| Crystal | Symmetry | Case | Functional | Remark | Result | experiment |
|---|---|---|---|---|---|---|
| Ca3Pd2 | P4/mbm | neutral Ca vacancy (4-fold site), 30-atom cell | r²SCAN+D3(BJ)-ATM | - | average DOS within approximately ±0.4 eV of the Fermi level 0.437 states/eV per atom | - |
| barium monoaluminate | P6<sub>3</sub>22 | point defect Br<sub>O</sub> (5-fold site), doped with 12.5% bromine | HISS | - | computed largest energy gap near the Fermi level 3.394 eV; computed HOMO-LUMO gap 1.816 eV; total magnetic moment per cell 1 μB; maximum spin magnetic moment on a single atom 0.069 μB | BaAl2O4 (P63): optical gap 6.5 eV (roughly, at 10 K, by ultraviolet excitation spectroscopy, on a powder) |
| Ca<sub>3</sub>Mg<sub>7</sub>In<sub>4</sub> | P-1 | point defect H<sub>i</sub><sup>0</sup>, 28-atom supercell | TM | - | average DOS within approximately ±0.4 eV of the Fermi level 0.449 states/eV per atom | - |
| NiC<sub>4</sub>N<sub>2</sub>H<sub>8</sub>O<sub>4</sub> | C2/m | 2D sheet, 1-layer | r2SCAN | - | CBM depth below vacuum 2.74 eV | - |
| Sb6Se4Te5 | C2/m | sheet, 1 layer | HISS | - | computed VBM–CBM gap 0.83 eV | - |
| NaO<sub>2</sub>Cl | C2/c | (100) slab, 14.5 Å slab | HSE06 | - | CBM depth below vacuum 1.62 eV | - |
| Zr2AuAg | I4/mmm | - | PBEsol | - | formation energy from the elements -0.32 eV atom⁻¹ | - |
| InGa<sub>6</sub>P<sub>7</sub> | R3 | point defect Va<sub>Ga</sub><sup>0</sup> (site 2 of 2), 28-atom supercell | PBEsol+D3(BJ) | doubtful: the moment doesn't fit the electron count, so bands are partly filled on this k-mesh | total magnetic moment per cell 1.225 μB; maximum spin magnetic moment on a single atom 0.162 μB | - |